Measurements on Ga4PAs3 (alloy, F-43m) find a band gap of 1.72 eV (film, photoluminescence). According to DFT (PBE), Ga4PAs3 (space group Cm) has a calculated energy band gap of 0.5 eV.